Simulation summary

Calculations on dhcp aluminium (at p = 6 GPa) with DFT-r2SCAN (remark: without LO-TO splitting) yield a top zone-centre optical mode of 387 cm-1. With vdW-DF-C09, we obtain for wurtzite SiGe (P63mc) (-3% uniaxial strain along [11-20]) (remark: without LO-TO splitting) a top zone-centre optical mode of 417 cm-1. In experiments on Si0.5Ge0.5 (diamond-type random alloy, Fd-3m), the highest zone-centre phonon is 490 cm⁻¹ (film, 300 K, Raman scattering). Calculations on Al6NAs5 (#156) with GFN1-xTB (tight binding) (remark: without LO-TO splitting) yield a top zone-centre optical mode of 555 cm-1. With PET-MAD-S 1.6 (machine-learned potential), we obtain for GaInNAs (P3m1) (remark: without LO-TO splitting) a top zone-centre optical mode of 550 cm-1. With DFT (LDA), we obtain for AlGaIn2Sb4 (#25) (remark: without LO-TO splitting) a top zone-centre optical mode of 307 cm-1. With GFN1-xTB (tight binding), we obtain for Ge2Si (#12) (at p = 2 GPa) (remark: without LO-TO splitting) a top zone-centre optical mode of 406 cm-1. Calculations on tetragonal zirconium oxide sulfide with DFT-r2SCAN (remark: without LO-TO splitting) yield a top zone-centre optical mode of 571 cm-1. Calculations on ordered Ga0.5Al0.5N (#12) with DFT-r2SCAN (remark: without LO-TO splitting) yield a top zone-centre optical mode of 751 cm-1. With PET-MAD-S 1.6 (machine-learned potential), we obtain for InGaAsSb (Pmm2) (+2.4% biaxial strain in the (001) plane) (remark: without LO-TO splitting) a top zone-centre optical mode of 217 cm-1. Calculations on InAl2P3 (P3m1) (at 8 GPa) with DFT-PBE (remark: without LO-TO splitting) yield a top zone-centre optical mode of 476 cm-1. With DFT-r2SCAN, we obtain for tellurium-I (remark: without LO-TO splitting) a top zone-centre optical mode of 142 cm-1. As measured, it has a highest zone-centre phonon of 142 cm⁻¹ (crystalline tellurium, Raman scattering). With DFT-PBE, we obtain for BaCaTi2O6 (Pmm2) (remark: without LO-TO splitting) a top zone-centre optical mode of 711 cm-1.